{"formula": "CuNCO", "sg": "P21/m", "case": "+1.5% biaxial strain in the (001) plane", "xc": "LDA", "calculated band gap [eV]": 3.12}
{"formula": "Sc5AgSe8", "sg": "I-4, tetragonal", "xc": "SCAN0", "calculated band gap [eV]": 2.32}
{"formula": "Cu2Au3Sb", "sg": "Cmmm, orthorhombic", "xc": "PBEsol", "calculated band gap [eV]": 0.00}
{"formula": "K2TlBr3", "sg": "Immm", "xc": "r²SCAN", "calculated band gap [eV]": 4.09}
{"formula": "CrOs3", "sg": "Pmmn, orthorhombic", "xc": "LDA (VWN)", "calculated band gap [eV]": 0.00}
{"formula": "Pd2AlPb", "sg": "P21/c, monoclinic", "xc": "HISS+SOC", "calculated band gap [eV]": 0.00}
{"formula": "NbS2", "sg": "R-3m, rhombohedral", "case": "under biaxial strain of -1.2% in the (0001) plane", "xc": "HSE12s", "calculated band gap [eV]": 0.00, "expt.": "unstrained NbS2 (phase not stated): band gap 0 eV (a metal, no gap)"}
{"formula": "Zr8OsRu", "sg": "P-1, triclinic", "case": "ε_[001] = +1.6%, uniaxial", "xc": "HISS", "calculated band gap [eV]": 0.00}
{"formula": "BaCaSr2Zn2Bi4", "sg": "Cm, monoclinic", "case": "under biaxial strain of +1.5% in the (001) plane", "xc": "HSE06", "calculated band gap [eV]": 0.26}
{"formula": "BeFe2Si", "sg": "P4/mmm, tetragonal", "xc": "HSE06", "remark": "doubtful: it relaxed to a cell whose proportions differ from the given one's by over 8%", "calculated band gap [eV]": 0.00}
{"formula": "TiCoAgAl", "sg": "I-4m2", "xc": "HSE06", "calculated band gap [eV]": 0.00}
{"formula": "ScNi2Pt2Au", "sg": "Imm2, orthorhombic", "case": "(001)-plane biaxial strain: +2.4%, cell clamped out of plane", "xc": "OFR2", "calculated band gap [eV]": 0.00}
{"formula": "LaYNi4Ga2", "sg": "P-6m2", "xc": "HSE12s", "calculated band gap [eV]": 0.00}
{"formula": "K2Cu2CrTe4", "sg": "C2/m, monoclinic", "xc": "HSE06", "calculated band gap [eV]": 0.00}
{"formula": "SrCu2O2", "sg": "I41/amd, tetragonal", "case": "under biaxial strain of +1.5% in the (110) plane", "xc": "WC", "calculated band gap [eV]": 1.66, "expt.": "unstrained SrCu2O2 (I41/amd): band gap 3.3 eV"}
{"formula": "ZrPt2SSe5", "sg": "P3m1, trigonal", "xc": "N12-SX", "calculated band gap [eV]": 0.45}
{"formula": "UFe4Si4", "sg": "I4/m", "case": "+3.6% biaxial strain in the (001) plane, other dimensions held", "xc": "HISS", "remark": "not the ground state", "calculated band gap [eV]": 0.00}
{"formula": "Pb2Sn2CdS5", "sg": "R3m, rhombohedral", "xc": "HSE06", "calculated band gap [eV]": 0.49}
{"formula": "In4Al3Sb2As5", "sg": "R3m, rhombohedral", "case": "(10-10)-plane biaxial strain: -2.4%, cell clamped out of plane", "xc": "PBEsol", "calculated band gap [eV]": 0.00}
{"formula": "PdSe2", "sg": "C2/c", "xc": "HSE06+D3(BJ)", "calculated band gap [eV]": 0.59, "expt.": "PdSe2 (distorted pyrite-type orthorhombic, Pbca): band gap 0.4 eV"}
{"formula": "Pb2MnWO6", "sg": "P21/c", "xc": "LC-ωPBE", "remark": "not the ground state; doubtful", "calculated band gap [eV]": 7.36}
{"formula": "Mg4HgPbSe4Te2", "sg": "Cm, monoclinic", "case": "(010)-plane biaxial strain: +3%, cell clamped out of plane", "xc": "SCAN+rVV10", "calculated band gap [eV]": 1.16}
{"formula": "V4CoNi4", "sg": "I4/mmm, tetragonal", "xc": "OFR2", "calculated band gap [eV]": 0.00}
{"formula": "SrFeCr2O8", "sg": "P-3m1", "case": "-1% uniaxial strain along [11-20]", "xc": "PBEsol", "calculated band gap [eV]": 0.00}